How well do first-principles methods describe C6N3S2F8 (P-1)?

Volume
- calculated, r²SCAN+rVV10: 12.56 Å³/atom
- measured: 13.54 Å³/atom (173 K, diffraction)